Simulation summary

When monoclinic Hg₄Mg₅ZnS₄Te₆ (Pm, #6) is calculated with DFT (r2SCAN) (remark: doubtful: it includes the strain energy of another functional's geometry), the formation energy is -0.69 eV/atom. We ran PET-OMat-S (machine-learned potential) on B2 TiRu and found that its formation energy is -0.75 eV/atom. Experiment gives it a formation enthalpy of -0.7981 eV/atom (calorimetry). When orthorhombic Cs₂LiVO₄ (Cmc2₁, #36) is calculated with DFT-PBEsol, the formation energy is -2.33 eV/atom. When B1 NaBr is calculated with AM05, the formation energy is -1.68 eV/atom. As measured, it has a formation enthalpy of -86 kcal/mol (298 K). We ran DFT-PBE on hexagonal BaSrTi₂Te₆ (P-6m2, #187) and found that its formation energy is -1.00 eV/atom. We ran SevenNet-0 (machine-learned potential) on zinc-blende ZnO and found that its formation energy is -1.46 eV/atom. Measurements on ZnO (zincite, P63mc) find a formation enthalpy of -348.28 kJ/mol (298 K). We ran DFT-PBE on VO₂(R) (remark: doubtful: it includes the strain energy of another functional's geometry) and found that its formation energy is -2.34 eV/atom. When it is measured, the formation enthalpy is -713 kJ/mol (tetragonal). We ran TPSS on monoclinic LiSbS₂ (C2/c, #15) (remark: doubtful: it includes the strain energy of another functional's geometry) and found that its formation energy is -0.72 eV/atom. When trigonal Sr₃Si₆N₂O₁₂ (P-3, #147) is calculated with WC (remark: doubtful: it includes the strain energy of another functional's geometry), the formation energy is -2.76 eV/atom. When monoclinic MoWTe₄ (C2/m, #12) is calculated with rev-vdW-DF2, the formation energy is -0.16 eV/atom. We ran WC on trigonal MgCd₂Te₃ (P3m1, #156) (remark: doubtful: it includes the strain energy of another functional's geometry) and found that its formation energy is -0.53 eV/atom. When monoclinic GeC₃Si₆ (Cm, #8) is calculated with DFT-PBE, the formation energy is 0.30 eV/atom. When Sn3C2Ge (P3m1) is calculated with DFT-PBEsol, the formation energy is 0.73 eV/atom. We ran DFT-PBEsol on monoclinic ZrCl₄ (P2/c, #13) (remark: doubtful: it includes the strain energy of another functional's geometry) and found that its formation energy is -1.90 eV/atom. In the lab, it shows a formation enthalpy of -234.17 kcal/mol (298 K, chlorination calorimetry). We ran r2SCAN+D3(BJ) on monoclinic NbW₃S₈ (Pm, #6) and found that its formation energy is -0.88 eV/atom. When monoclinic YInO₃ (Pm, #6) is calculated with SevenNet-0 (machine-learned potential), the formation energy is -2.49 eV/atom.